Simulation summary

Al$_{5}$Ba$_{2}$InMn$_{2}$ in I4/mmm | r²SCAN | mean atomic volume: 22.3 Å3/atom
AgIn$_{2}$Ni$_{2}$ in P3m1 | r²SCAN | mean atomic volume: 16.9 Å3/atom
Cl$_{6}$Li$_{2}$MnPb in R$\bar{3}$ | GGA-PBEsol | mean atomic volume: 23.3 Å3/atom
monoclinic HfMoSn3Se10 in Cm, No. 8 | rev-vdW-DF2 | mean atomic volume: 25.5 Å3/atom
BiHf$_{2}$SbTi$_{4}$ in P$\bar{1}$ | PET-MAD-S 1.6 (machine-learned potential) | mean atomic volume: 20.0 Å3/atom
Al$_{2}$Lu$_{3}$NSc$_{3}$ in Fmm2 | N12 | mean atomic volume: 20.6 Å3/atom
Cd$_{4}$HgS$_{4}$Se in Cm | r²SCAN | mean atomic volume: 26.2 Å3/atom
GeHgK$_{2}$Se$_{4}$ in I$\bar{4}$2m | PET-OMat-S+D3(BJ) (machine-learned potential) | mean atomic volume: 27.1 Å3/atom
Ge$_{4}$Se$_{3}$Te in P2$_{1}$/m | r2SCAN+rVV10 | mean atomic volume: 24.9 Å3/atom
Fe$_{6}$In$_{2}$Pb$_{3}$Sn in Imm2 | GGA-PBEsol (remark: not the ground state) | mean atomic volume: 18.1 Å3/atom
ZnSiAs2 in Ama2 | SevenNet-l3i5 (machine-learned potential) | mean atomic volume: 22.5 Å3/atom
GePd$_{2}$SiTi in I4mm | PET-OMat-S (machine-learned potential) | mean atomic volume: 16.1 Å3/atom
Ni7In3 in C2/m | r2SCAN+rVV10 | mean atomic volume: 13.0 Å3/atom
O$_{2}$SnZn in P$\bar{1}$ | GGA-PBEsol | mean atomic volume: 14.9 Å3/atom
VS (vanadium monosulfide) in P$\bar{6}$m2 | MACE-MPA-0 (machine-learned potential) | mean atomic volume: 13.0 Å3/atom [experiment: VS (P63/mmc): volume 14.21 Å³/atom (diffraction)]
BLiMgN$_{2}$ in I$\bar{4}$m2 | r²SCAN | mean atomic volume: 12.6 Å3/atom
CuGa$_{2}$Te$_{4}$ in P$\bar{4}$2m | MACE-MPA-0 (machine-learned potential) | mean atomic volume: 30.4 Å3/atom
CdHg$_{6}$S$_{6}$Se in Imm2 | r²SCAN | mean atomic volume: 26.4 Å3/atom
HfSi$_{2}$Ta$_{2}$Ti in Pmc2$_{1}$ | r2SCAN+SOC | mean atomic volume: 16.4 Å3/atom
TaZn$_{3}$ in P6$_{3}$/mmc | GGA-PBEsol | mean atomic volume: 14.5 Å3/atom
Pu$_{2}$Rh$_{9}$Ta in P$\bar{3}$m1 | GGA-PBEsol | mean atomic volume: 14.9 Å3/atom
full-Heusler AuBiSr$_{2}$ | r²SCAN | mean atomic volume: 31.6 Å3/atom
CGaTi$_{2}$ MAX phase in P6$_{3}$/mmc | SevenNet-l3i5 (machine-learned potential) | mean atomic volume: 13.8 Å3/atom
Ag$_{3}$Ba$_{2}$S$_{2}$Se$_{2}$ in I4/mmm | GGA-PBEsol | mean atomic volume: 24.0 Å3/atom